Simulation summary

Experiment gives Na3ScF6 (P21/c) a volume of 13.20 Å³/atom (diffraction). WC predicts that sodium hexafluoroscandate (space group No. 225) has a volume of 14.5 Å³ per atom. MACE-MPA-0 (machine-learned potential) gives ZnFe2RuC (space group No. 123) (pressure: 10 GPa) a volume of 11.1 Å³ per atom. PET-OMat-S (machine-learned potential) gives Co2Y2LaB2O3 (space group No. 139) ((001) biaxial strain, ε = -0.5%) a volume of 12.5 Å³ per atom. DFT (r2SCAN) gives BiSc5Te4 (space group No. 71) a volume of 25.8 Å³ per atom. PET-OMat-S (machine-learned potential) predicts that Sc2Zr3Co2 (space group C2/m) (at 3 GPa) has a volume of 19.0 Å³ per atom. DFT-PBEsol predicts that Pb2HfSrO6 (space group No. 99) has a volume of 14.7 Å³ per atom. In the lab, Cu2ZnSnS4 (I-4) at ambient pressure shows a volume of 20.02 Å³/atom (293 K, diffraction). hybrid DFT (HSE06) gives copper zinc tin sulfide (space group No. 82) (pressure: 16 GPa) a volume of 17.3 Å³ per atom. In experiments on unstrained SnS (Pnma), the volume is 24.19 Å³/atom (diffraction). PET-OMAD-S (machine-learned potential) predicts that beta-SnS (space group Cmcm) (+2% biaxial strain in the (001) plane) has a volume of 23.6 Å³ per atom. DFT (r2SCAN) predicts that La4Ca4Sb3As (space group No. 38) has a volume of 31.1 Å³ per atom. DFT-PBEsol predicts that HfSc2CdO6 (space group No. 187) has a volume of 13.2 Å³ per atom. PET-OMat-S (machine-learned potential) gives TaNbCN (space group R-3m) (+3.6% uniaxial strain along [0001]) a volume of 11.4 Å³ per atom. DFT-PBEsol predicts that Co7Ni2 (space group No. 71) ((100) biaxial strain, ε = -1%) has a volume of 10.3 Å³ per atom. DFT-PBEsol predicts that CsNa2Bi (space group Fm-3m) has a volume of 33.5 Å³ per atom. DFT-PBEsol predicts that GaFe6Ge (space group No. 187) has a volume of 11.5 Å³ per atom. DFT-PBEsol predicts that IrMg2Ca (space group No. 63) ((001) biaxial strain, ε = +1%) has a volume of 21.9 Å³ per atom. rVV10 predicts that ZrTeFI (space group No. 1) has a volume of 25.8 Å³ per atom. r2SCAN+D3(BJ) gives carbon diselenide (space group No. 136) a volume of 30.7 Å³ per atom. Measurements on Al (Fm-3m) at ambient pressure find a volume of 16.41 Å³/atom (diffraction). EAM (force field) predicts that aluminum (space group No. 229) (pressure: 5 GPa) has a volume of 14.7 Å³ per atom. In experiments on C22H14N2 (P21/c) at ambient pressure, the volume is 9.59 Å³/atom (293 K, diffraction). r2SCAN+D3(BJ) predicts that C22H14N2 (space group P21/c) (at 1.5 GPa) has a volume of 8.4 Å³ per atom. DFT (LDA) gives CH4N2O (space group No. 62) (pressure: 2 GPa) a volume of 6.8 Å³ per atom. PET-MAD-S 1.6 (machine-learned potential) gives Pb3CdSe2Te2 (space group No. 160) a volume of 30.5 Å³ per atom. DFT (r2SCAN) predicts that AlGa2In2Sb5 (space group No. 119) has a volume of 31.4 Å³ per atom. DFT (r2SCAN) gives Ge3Si4C3 (space group Cm) (at 12 GPa) a volume of 13.0 Å³ per atom. DFT-PBEsol gives Sc4C3 (space group No. 220) ((001) biaxial strain, ε = +0.5%) a volume of 13.1 Å³ per atom. DFT (r2SCAN) gives Al3Ni2 (space group No. 139) a volume of 12.5 Å³ per atom. PET-OMat-S+D3(BJ) (machine-learned potential) gives H3Se2 (space group No. 1) a volume of 16.6 Å³ per atom. DFT (r2SCAN) predicts that AgErS2 (space group No. 109) has a volume of 21.5 Å³ per atom. r2SCAN+D3(BJ) predicts that TeAsI (space group No. 11) has a volume of 32.9 Å³ per atom. DFT-PBEsol gives Hg5MgTe6 (space group No. 156) (ε_[11-20] = +1%, uniaxial) a volume of 34.5 Å³ per atom. DFT (r2SCAN) predicts that AlMoCo7Ta3 (space group No. 156) (remark: doubtful) has a volume of 12.9 Å³ per atom. DFT (LDA) gives BiAuAs (space group No. 198) a volume of 23.0 Å³ per atom. EAM (force field) predicts that Ta5Ti2 (space group No. 166) (ε_[11-20] = +2%, uniaxial) has a volume of 18.0 Å³ per atom.